DFT results

Within SevenNet-l3i5+D3(BJ) (machine-learned potential), cubic tripotassium bismuthide (+2% axial strain in the [110] direction) is found to have a lowest zone-centre optic mode frequency (negative when imaginary) of 61.13 cm^-1.
Within PBE+U, monoclinic CaCr2F10 (C2) is found to have a lattice parameter a of 9.044 Å, a unit cell dimension b of 6.550 Å, a c lattice constant of 7.572 Å and a conventional unit-cell parameter β of 115.3 deg.
orthorhombic ordered Sn0.25Si0.75O2 (Pmmm) (under biaxial strain of +2% in the (001) plane) was studied in GGA-PBEsol, where its lattice parameter a equals 2.872 Å, its unit cell dimension b equals 6.282 Å, its c lattice constant equals 6.184 Å, its ρ_calc equals 4.925 g/cc, its average nearest-neighbour interatomic distance equals 1.834 Å and its shortest Si–neighbor distance in the first coordination shell equals 1.753 Å.
Within SevenNet-0 (machine-learned potential), rhombohedral Nb7Pt6 (R-3m) (remark: without LO-TO splitting) is found to have a highest optical phonon frequency at Γ of 250 cm^-1.
Within GGA-PBE, rhombohedral LiGaSn2O6 (R3) is found to have an electron band mass of 0.25 m_0.
hexagonal GeSb4Te7 (P-3m1) was studied in GGA-PBEsol (remark: doubtful: it includes the strain energy of another functional's geometry), where its formation energy per atom equals -0.1 eV/atom. In experiments on GeSb4Te7 (P-3m1), the formation enthalpy is -135.32 kJ/mol (layered tetradymite-like, 298 K, silver-saturated, extrapolated from 455-505 K, EMF of galvanic cells).
rhombohedral ordered AlP0.25As0.25Sb0.5 (R3m) was studied in r2SCAN meta-GGA (remark: doubtful: it includes the strain energy of another functional's geometry), where its formation energy per atom equals -0.4 eV/atom.
Within PET-OMat-S (machine-learned potential), Ti4ZnGeC2 (P-6m2) (remark: without LO-TO splitting) is found to have a highest optical phonon frequency at Γ of 636 cm^-1.
Within r2SCAN meta-GGA, CsSr4 (R-3m) is found to have a volume per atom of 63 Å³ per atom.
Within LAK, tetragonal GeBiSbSe4 (I-4m2) is found to have a volume per atom of 29 Å³ per atom.
monoclinic Na2H3CO4F (P21/m) (under biaxial strain of -1% in the (010) plane) was studied in mBJ (remark: doubtful), where its hole effective mass (harmonic mean over directions) equals 8.751 m_0.
CoPtAl2 (P4/mmm) was studied in GGA-PBE, where its electronic DOS in a window of about ±0.2 eV centered on the Fermi energy equals 0.332 states/eV per atom, its mean Fermi velocity ⟨vF⟩ equals 6.675 10⁵ m/s, its spin polarization near EF equals 22.71 % and its maximum atom-resolved spin moment equals 0.781 Bohr magnetons.
cubic ScTaTi4 (F-43m) was studied in PET-OMat-S (machine-learned potential), where its lowest zone-centre optic mode frequency (negative when imaginary) equals -109.2 cm^-1.
Within revPBE, In4TeSe2S (Cm) is found to have a formation energy per atom of -0.5 eV/atom.
monoclinic ScInSi2O7 (C2/c) was studied in GGA-PBE, where its electron band mass equals 0.46 m_0.
rhombohedral ordered In0.5GaAl0.5O3 (R3) (uniaxial strain ∥ [0001]: +3%, transverse dimensions constant) was studied in HSE06@PBE, where its computed band gap equals 4.1 eV.
Within PBE+D3(BJ), hexagonal AlB2N2P (P-6m2) (at 2 GPa) is found to have a volume change of -6.084 %.
Within PET-OMat-S (machine-learned potential), AlTaC2 (P3m1) is found to have a lowest zone-centre optic mode frequency (negative when imaginary) of 59.35 cm^-1.
tetragonal TiWTe8 (P422) (under biaxial strain of +1.2% in the (001) plane) was studied in GGA-PBEsol, where its out-of-plane strain normal to (001) equals -0.437 %.
cubic Cs2AgAsBr6 (Fm-3m) was studied in GGA-PBEsol, where its hole effective mass (harmonic mean over directions) equals 0.321 m_0, its G_Hill equals 12.18 GPa, its Young's modulus E in the Hill approximation equals 32.15 GPa, its C11 equals 50.60 GPa and its C12 equals 19.30 GPa.
rhombohedral ordered Mg0.5Zn0.5Se (R3m) was studied in MACE-MPA-0 (machine-learned potential), where its C44 equals 17.65 GPa, its Poisson's ratio (Voigt–Reuss–Hill average) equals 0.320, its polycrystalline longitudinal sound velocity equals 4.413 km s⁻¹, its transverse wave speed cT in a polycrystalline solid equals 2.269 km s⁻¹ and its Debye characteristic temperature from elastic data equals 257.2 K.
Within PBE+D3, BaO6BrCl (Cc) (+1.6% biaxial strain in the (010) plane) (remark: doubtful) is found to have a hole effective mass (harmonic mean over directions) of 6.223 m_0.
Zr10AlPb6Sn (P-31m) (+2.25% uniaxial strain along [11-20]) was studied in MACE-MPA-0 (machine-learned potential), where its strain energy per atom equals 5.552 meV/atom and its axial stress under uniaxial loading (tensile positive) equals 3.346 GPa.
monoclinic Ta2NbBiO10 (Pm) was studied in PET-OMat-S (machine-learned potential) (remark: without LO-TO splitting), where its highest optical phonon frequency at Γ equals 866 cm^-1.
Pt2CuAl (P4/mmm) (+3% uniaxial strain along [110]) was studied in GGA-PBEsol, where its electronic DOS in a window of about ±0.2 eV centered on the Fermi energy equals 0.173 states/eV per atom, its mean Fermi velocity ⟨vF⟩ equals 6.480 10⁵ m/s, its strain energy per atom equals 8.275 meV/atom and its axial stress under uniaxial loading (tensile positive) equals 6.153 GPa.
Within GGA-PBE, PdFe (P-3m1) is found to have a magnetic moment per atom of 1.6 μB per atom. Experiment gives PdFe (alloy, Fm-3m) a saturation moment per atom of 1.685 μB (magnetic induction).
CuH4BiO4 (P2/m) was studied in PBE+D3(BJ), where its formation energy per atom equals -0.8 eV/atom.
Sb4S3Te3 (P2/m) was studied in DFT-LDA, where its formation energy per atom equals -0.2 eV/atom.
GeSnO4 (Cmmm) was studied in rigid-ion Morse (force field), where its G_Hill equals 136.7 GPa, its Young's modulus E in the Hill approximation equals 346.2 GPa, its Poisson's ratio (Voigt–Reuss–Hill average) equals 0.267, its polycrystalline longitudinal sound velocity equals 8.041 km s⁻¹, its transverse wave speed cT in a polycrystalline solid equals 4.535 km s⁻¹ and its Debye characteristic temperature from elastic data equals 683.0 K.
Within DFT-LDA, monoclinic In3Ga3As5Sb (Cm) (+1.5% axial strain in the [010] direction) is found to have a volume per atom of 26 Å³ per atom.
monoclinic ordered PbS0.25Se0.25Te0.5 (C2/m) was studied in GGA-PBE (remark: doubtful), where its electron band mass equals 0.14 m_0.
tetragonal SrAg2O2 (I41/amd) was studied in GGA-PBEsol, where its static dielectric constant ε0 equals 30.